AlCuAsCl (#160), -2.4% biaxial strain in the (0001) plane; vdW-DF-cx; volume: 21 Å³ per atom
GeBiSbTe4, two-dimensional (2D) nanosheet; PBE; lattice constant a: 4.332 Å; lattice constant b: 7.525 Å; mean distance to the nearest neighbour: 2.975 Å; height between the outermost atoms: 11.01 Å
Zr2HfGeO8 (#44); PBE; mean electron effective mass: 0.64 electron masses
W7Mo (C2/m), +0.5% biaxial strain in the (001) plane; PBE; lattice constant a: 5.539 Å; lattice constant b: 18.11 Å; lattice constant c: 2.747 Å; density: 17.70 g/cm³; mean distance to the nearest neighbour: 2.747 Å; shortest distance from Mo to its first shell of neighbours: 2.747 Å
Ge2Si5C5 (#8); RPBE (remark: doubtful); density of states within about 0.4 eV of the Fermi level: 0.122 states/eV per atom
Ni3In2Bi2 (C2/m), +4.5% biaxial strain in the (100) plane; r2SCAN; volume: 20 Å³ per atom
θ-CuGa2 (P4/mmm); PBE; volume: 16 Å³ per atom [observed: volume 15.59 Å³/atom (diffraction)]
MgLiRbF4 (#123), at 4 GPa; PBEsol; mean electron effective mass: 0.56 electron masses
AlScN2 (#156); PBE; volume: 13 Å³ per atom
ZrHfSe4 (#115); PBEsol; volume: 23 Å³ per atom
Ga3In2Ti3 (#187); LDA; density of states within about 0.2 eV of the Fermi level: 0.738 states/eV per atom
TiZrBa2O6 (#225); PBE (remark: doubtful: it includes the strain energy of another functional's geometry); formation energy: -3.2 eV per atom
cubic BaSnO3 (Pm-3m), started as P4mm; PBE; energy relative to the Pm-3m structure: 0.00 meV/atom
cristobalite-type BPO4 (I-4); MS2 (remark: doubtful); hole mass (harmonic mean over directions): 3.762 m_e
La2FeScO6 (P4/mmm); r2SCAN (remark: doubtful); largest spin moment on one atom: 3.280 μB
MgGe2ZnO4 (#156), on the lattice of MgCd2ZnO4; PBEsol; calculated smallest direct gap: 1.440 eV
tungsten(IV) telluride, two-dimensional (2D) nanosheet, +2% biaxial strain in its plane; r2SCAN; energy relative to the unstrained cell: 9.827 meV/atom; mean in-plane stress, positive in tension: 2.109 N/m
Ga4Te3Se (#156); HSE06@PBE (remark: doubtful: the step to a band edge, which was taken from another method's bands, may not hold here); calculated band gap: 0.7 eV
InCu7O4 (C2/m), -3% biaxial strain in the (001) plane, other dimensions held; MACE-MPA-0 (machine-learned potential) (remark: without LO-TO splitting); highest zone-center phonon frequency: 659 cm⁻¹
Zn5MgSb4 (#111), at 4.5 GPa; PBE; change in volume: -8.269 %
Zn2CaSb2 (#164); PBE; volume: 26 Å³ per atom [observed: volume 25.50 Å³/atom (diffraction)]
AlGaInAs3 (#156); PBEsol; formation energy: -0.3 eV per atom
zinc-blende InP (F-43m), -1% biaxial strain in the (001) plane; GFN1-xTB (tight binding); energy relative to the unstrained cell: 1.283 meV/atom; mean in-plane stress, positive in tension: -0.784 GPa
Nb2O3Se (#156); LDA (remark: doubtful: it includes the strain energy of another functional's geometry); formation energy: -2.1 eV per atom